We ran r²SCAN on rock-salt ScN in Fm-3m and found that its average volume per atom is 11 A^3/atom. Measurements on ScN (Fm-3m) find a volume of 10.94 Å³/atom (diffraction).
When orthorhombic ordered Ba0.5Sr0.5Fe2Se3 in Amm2 (no spin) is calculated with r²SCAN, the electronic density of states near the Fermi level (within about 0.4 eV) is 0.633 states/eV per atom.
When tetragonal InLi3H8N4 in I-4 is calculated with PBEsol, the D_calc is 2.055 g cm⁻³, the average nearest-neighbor distance is 1.332 angstrom, the a is 4.998 angstrom, the lattice parameter c is 12.92 angstrom and the ⟨dNN⟩ (In site, 14-fold coordination) is 2.873 angstrom.
When orthorhombic CrGeTe2 in Pnnm (+1.6% biaxial strain in the (001) plane, other dimensions held) is calculated with PBE, the electronic density of states near the Fermi level (within about 0.2 eV) is 0.258 states/eV per atom, the degree of spin polarisation around EF is 98.65 %, the largest single-site spin moment (m_max) is 3.461 μB, the strain energy per atom is 3.821 meV atom⁻¹ and the mean in-plane stress (negative in compression) is 1.648 GPa.
We ran MACE-MPA-0+D3(BJ) (machine-learned potential) on rhombohedral V2Mo2O11 in R-3m and found that its average volume per atom is 15 A^3/atom.
We ran LDA on Ge3Si3N8 in P-6 and found that its calculated lowest direct band-gap energy E_dir is 2.839 eV.
We ran PBE on B20 manganese silicide (-1.5% biaxial strain in the (001) plane) (remark: doubtful) and found that its strain energy per atom is 7.830 meV atom⁻¹.
We ran PBE+D3(BJ) on trigonal ordered GaSe0.25S0.75 in P3m1 (-0.8% biaxial strain in the (0001) plane) (remark: doubtful) and found that its effective mass of electrons is 0.56 m0.
We ran RPBE+SOC on cubic GeSb (germanium antimonide) in Fm-3m (+1% biaxial strain in the (001) plane) (remark: doubtful: it includes the strain energy of another functional's geometry) and found that its strain energy per atom is -1.949 meV atom⁻¹.
When rhombohedral AuPO2 in R-3m is calculated with PW91, the E_form is -0.4 eV atom⁻¹.
We ran PBEsol on tetragonal ordered Sn0.5Ge0.25Si0.25O2 in I-4 (+1.6% biaxial strain in the (110) plane, other dimensions held) and found that its calculated Eg is 1.3 eV.
When trigonal Ga2AlP2N in P3m1 is calculated with PET-OMat-S (machine-learned potential), the single-crystal elastic constant C44 is 46.87 GPa.